First-principles data

Calculations on a neutral Al-on-P antisite in Al2PAs (R3m) (under +1% of biaxial strain in the (0001) plane ({111} on the underlying cubic axes), 64-atom cell, from the pure elements) with LAK (remark: doubtful: it includes the strain energy of another functional's geometry) yield an energy of formation of 4.66 eV.
With SevenNet-0 (machine-learned potential), we obtain for InAl3BP5 (Cm, monoclinic) a volume per atom of 19.6 A^3/atom.
With HSE06, we obtain for the (11-20) surface of KYS2 (R-3m) (8.1 Å film) an E_vac − E_VBM of 5.30 eV.
With r²SCAN, we obtain for tungsten on the molybdenum site (W_Mo) (3-fold site) in Mo2Hf2C3 (R3m, rhombohedral) (substitution level 1/8) an electronic DOS in a window of about ±0.4 eV centered on the Fermi energy of 0.404 states/eV per atom.
Calculations on the (110) facet of zinc blende indium phosphide (12.5 Å thick layer) with PBEsol yield an E_vac − E_VBM of 5.19 eV. In experiments on it, the ionisation energy is 5.85 eV ((110) face, photoemission).
Calculations on MgSnAs2 (R3m) with PBE yield a volume per atom of 28.6 A^3/atom.
Calculations on Al2Ga2InAs2P3 (Cm, monoclinic) with WC (remark: doubtful: it includes the strain energy of another functional's geometry) yield a ΔH_f of -0.40 eV atom⁻¹.
Calculations on a neutral titanium-on-aluminum antisite (Ti_Al) in AlCuTi2 (P4/mmm, tetragonal) (32-atom cell, chemical potentials of the pure elements) with MACE-MPA-0 (machine-learned potential) yield an energy of formation of 1.27 eV.
With PW91, we obtain for the (110) facet of TiHfSi2 (Pmc2_1, orthorhombic) (9.0 Å thick layer) a workfunction of 3.11 eV.
Calculations on a neutral Sb vacancy (next to 3 Al and 1 Ga) in GaAlSb2 (R3m) (28-atom cell) with PBEsol yield an average outward displacement of the defect's nearest neighbors of -0.428 Å and a maximum host-atom displacement of 0.481 Å.
Calculations on Sn3HfS4Se4 (Pm, monoclinic) with PET-OMat-S+D3(BJ) (machine-learned potential) yield a lowest optical phonon frequency at Γ (imaginary shown as negative) of 37.35 cm^-1.
Calculations on the (0001) facet of α-quartz silica (5.5 Å thick layer) with PW91 yield an E_vac − E_VBM of 8.35 eV. As measured, SiO2 (amorphous) has an ionisation energy of 9.4 eV.